Computed values

Within optB86b-vdW, ScZr4In [Cmmm] (remark: doubtful: it includes the strain energy of another functional's geometry) is found to have an E_f of -0.17 eV per atom.

Within MACE-MPA-0 (machine-learned potential), tetragonal BaMgO2 [P4/nmm, tetragonal] is found to have an E_f of -2.69 eV per atom.

Within GGA-PBEsol, tetragonal FeCo8 [I4/mmm, tetragonal] is found to have an E_f of 0.02 eV per atom.

Within PET-OMat-S (machine-learned potential), tetragonal PbSn2SSe2 [I4/mmm, tetragonal] is found to have an E_f of -0.47 eV per atom.

A nanosheet of monoclinic CrTe2I [C2/m, monoclinic] (layer number N = 1) was studied in r2SCAN+D3(BJ), where its E_f equals -0.41 eV per atom.

cubic ScPdNiGa [F-43m, cubic] was studied in SevenNet-l3i5 (machine-learned potential), where its E_f equals -0.69 eV per atom.

trigonal Mo2Ru3Co2 [P3m1, trigonal] was studied in HSE (remark: doubtful), where its E_f equals 0.12 eV per atom.

Within GGA-PBEsol, orthorhombic La3Co [Pnma, orthorhombic] is found to have an E_f of -0.09 eV per atom.

rhombohedral Co3Cu2Al2 [R3m, rhombohedral] was studied in GGA-PBEsol, where its E_f equals 0.08 eV per atom.

orthorhombic CaAu5GaGe [Imm2, orthorhombic] was studied in r2SCAN-L (remark: doubtful: it includes the strain energy of another functional's geometry), where its E_f equals -0.28 eV per atom.

Within HSE, PtAu3 [Pmmm] (remark: doubtful: it includes the strain energy of another functional's geometry) is found to have an E_f of 0.02 eV per atom.

monoclinic Pb5CdS6 [C2/m, monoclinic] was studied in r²SCAN, where its E_f equals -0.69 eV per atom.

tetragonal ScNb2Si2 [P4/mbm, tetragonal] was studied in r²SCAN, where its E_f equals -0.77 eV per atom.

Within GGA-PBEsol, monoclinic Mn6In3GaAl2 [Cm, monoclinic] is found to have an E_f of 0.06 eV per atom.

orthorhombic CsBr3 [Pnma, orthorhombic] was studied in PET-OMat-S+D3(BJ) (machine-learned potential), where its E_f equals -1.31 eV per atom. Measurements on CsBr3 (Pnma) find a formation enthalpy of -432.6 kJ/mol (298.15 K, National Bureau of Standards evaluation of measurements).

Within PET-OMat-S (machine-learned potential), CaAg4Zn2 [I4/mmm] is found to have an E_f of -0.20 eV per atom.

Within SevenNet-0 (machine-learned potential), monoclinic Fe2CoPt3 [P2/m, monoclinic] is found to have an E_f of -0.14 eV per atom.

orthorhombic Mn3Fe4Co [Pmm2, orthorhombic] was studied in MACE-MPA-0 (machine-learned potential), where its E_f equals 0.04 eV per atom.

tetragonal SrNi4Cu8 [I4/mmm, tetragonal] was studied in MS-B86bl (remark: doubtful: it includes the strain energy of another functional's geometry), where its E_f equals 0.03 eV per atom.

Within PET-OMat-S (machine-learned potential), VMoNi12InGa [I4mm] is found to have an E_f of -0.18 eV per atom.

CsKAl2Te4 [C2] was studied in HSE, where its E_f equals -0.94 eV per atom.

Within GGA-PBEsol, tetragonal Cs5HBr4 [I4/mmm, tetragonal] is found to have an E_f of -1.54 eV per atom.

Within r²SCAN, orthorhombic Tl2LiAgI2Cl2 [Pmm2, orthorhombic] is found to have an E_f of -1.04 eV per atom.

CuIrS2 [P2/m] was studied in GGA-PBEsol, where its E_f equals -0.29 eV per atom.

trigonal ZrW2O8 [P-3m1, trigonal] was studied in DFT-LDA (remark: doubtful: it includes the strain energy of another functional's geometry), where its E_f equals -2.73 eV per atom.

Within GGA-PBEsol, cubic ordered V3Te0.5Se0.5 [Pm-3, cubic] is found to have an E_f of -0.25 eV per atom.

La8Sb3As2S3 [C2/m] was studied in DFT-LDA, where its E_f equals -1.68 eV per atom.

Within HSE, monoclinic Zr6C5O [C2/m, monoclinic] is found to have an E_f of -1.37 eV per atom.

Within r2SCAN+rVV10+SOC, a nanosheet of monoclinic BiAs3S6 [P21/m, monoclinic] (layer number N = 1) (remark: doubtful: it includes the strain energy of another functional's geometry) is found to have an E_f of -0.16 eV per atom.

Within r²SCAN, monoclinic Sc2HfSiO7 [Cm, monoclinic] is found to have an E_f of -3.55 eV per atom.

tetragonal Ti5Zn4Al [P4/mmm, tetragonal] was studied in HSE (remark: doubtful: it includes the strain energy of another functional's geometry), where its E_f equals -0.28 eV per atom.

Within r2SCAN+D3(BJ), a nanosheet of monoclinic HfVSnS6 [Cm, monoclinic] (layer number N = 1) is found to have an E_f of -1.04 eV per atom.